Computed values

r2SCAN meta-GGA run on YGe2 (space group Cmmm) finished: mass per unit volume = 6.03 g/cm3, decomposition energy (negative if stable) = 44 meV/atom, cohesive energy per atom = 4.60 eV per atom, electronic density of states at the Fermi level N(EF) = 0.39 per eV per atom
r2SCAN meta-GGA run on SrRh6B4 (space group P6/mmm) finished: incompressibility = 194 GPa
HSE06 hybrid DFT run on BaMgF4 (space group Cmcm) finished: calculated smallest valence-to-conduction band separation at the same k-point = 9.54 eV [experiment: BaMgF4 (Cmc21): optical gap = 9.5 eV (absorption onset from transmission and excitation spectra)]
r2SCAN meta-GGA run on Hf2MnCo5B2 (space group P4/mbm) finished: mass per unit volume = 10.66 g/cm3, decomposition energy (negative if stable) = 0 meV/atom, cohesive energy per atom = 5.67 eV per atom, electronic density of states at the Fermi level N(EF) = 0.27 per eV per atom
the study of doping limits (r2SCAN+rVV10, against HSE06's band edges) run on argyrodite Ag9GaSe6 (space group P213) finished: n-type doping limit below the CBM = -0.34 eV, p-type doping limit above the VBM = 0.22 eV
r2SCAN meta-GGA run on Zr4CuO2 (space group Cmcm), (130) surface plane finished: r²SCAN adsorption energy of H = -1.36 eV
r2SCAN meta-GGA run on LaPdSn2 (space group Cmcm), (111) surface plane finished: γ_surf = 0.9 J/m^2
the study of adsorption in HSE06+D4 (starting from r2SCAN's structures) run on HfPt2Cu (space group Pmmn), (001) surface plane finished: E_ads of CO (HSE06+D4) = -1.02 eV
DFT (PBEsol) run on Mo2GaC MAX phase (space group P63/mmc) finished: elastic shear modulus = 106 GPa, elastic modulus = 272 GPa
r2SCAN meta-GGA run on Y8N7 (space group Fm-3m) finished: formation energy from the elements = -1.8 eV per atom
HSE06 hybrid DFT run on Cu3Hg2Ga3Te8 (space group P-4) finished: calculated smallest valence-to-conduction band separation at the same k-point = 0.87 eV, calculated Eg (with SOC) = 0.61 eV
r2SCAN meta-GGA run on HoNiSi (space group Pnma) finished: V/N = 17 A^3/atom
r2SCAN meta-GGA run on Sr7PbAl16Si16O64 (space group P-3) finished: formation energy from the elements = -3.2 eV per atom
r2SCAN meta-GGA run on YGeSi (space group Cmcm), (041) surface plane finished: E_vac − EF = 4.2 eV
r2SCAN meta-GGA run on Mn2Fe3 (space group C2/c), (22-1) surface (remark: perhaps lowered by a distortion) finished: γ_surf = 1.8 J/m^2
r2SCAN meta-GGA run on TiVN2 (space group P4/mmm), Vac_N[0], at the N-rich extreme finished: energy of formation = 2.4 eV
r2SCAN meta-GGA run on ThNi2 (space group P6/mmm) finished: mass per unit volume = 10.68 g/cm3, decomposition energy (negative if stable) = 36 meV/atom, cohesive energy per atom = 5.45 eV per atom, electronic density of states at the Fermi level N(EF) = 1.08 per eV per atom
HSE06 hybrid DFT run on In31WTe16S32 (space group Cm) finished: calculated VBM–CBM gap = 1.3 eV
r2SCAN meta-GGA run on BaSiO3 (space group C2/c) finished: magnetic moment = 0.0 Bohr magnetons per atom
r2SCAN meta-GGA run on CoGa2Al6 (space group P-62m) finished: mass per unit volume = 4.25 g/cm3, decomposition energy (negative if stable) = 54 meV/atom, cohesive energy per atom = 3.67 eV per atom, electronic density of states at the Fermi level N(EF) = 0.26 per eV per atom
r2SCAN+rVV10 run on stannite Cu2CdGeSe4 (space group I-42m) finished: mass per unit volume = 5.73 g/cm3, decomposition energy (negative if stable) = 3 meV/atom, cohesive energy per atom = 3.45 eV per atom [experiment: density = 5.45 g/cm³ (α, stannite type)]
r2SCAN, without spin-orbit coupling, over all directions run on Bi2Zr4O11 (space group C2/c) finished: electron effective mass m* = 0.83 m_0
HSE06+D3 run on Hg4TeSe3 (space group Pmm2) finished: mass per unit volume = 8.22 g/cm3, decomposition energy (negative if stable) = 8 meV/atom
r2SCAN meta-GGA run on Hf15WO32 (space group P1) finished: incompressibility = 215 GPa
r2SCAN meta-GGA run on Zr6AuIn (space group Pm-3) finished: magnetic moment = 0.0 Bohr magnetons per atom
r2SCAN meta-GGA run on Zr5Sb3 (space group P63/mcm), (0001) surface plane finished: E_vac − EF = 3.2 eV
r2SCAN meta-GGA run on Cu7Ag (space group Fm-3m), (110) surface plane finished: E_vac − EF = 4.5 eV
r2SCAN+rVV10 run on Ag2HgGeSe4 (space group I-4), (103) surface plane finished: γ_surf = 0.4 J/m^2
DFT (PBEsol) run on Ca3Pd2 (space group R-3) finished: formation energy from the elements = -0.6 eV per atom
r2SCAN, from the Fermi surface run on FeCuAl (space group P4/nmm) finished: average plasma frequency ωp = 5.86 eV
r2SCAN meta-GGA run on Zr3InN (space group Cmcm), (011) surface plane finished: γ_surf = 1.7 J/m^2
r2SCAN meta-GGA run on CoP3 (space group Im-3), interstitial N finished: volume change on inserting one N atom = 8.1 Å^3, change in total cell magnetisation on addition of one nitrogen atom = 0.97 μB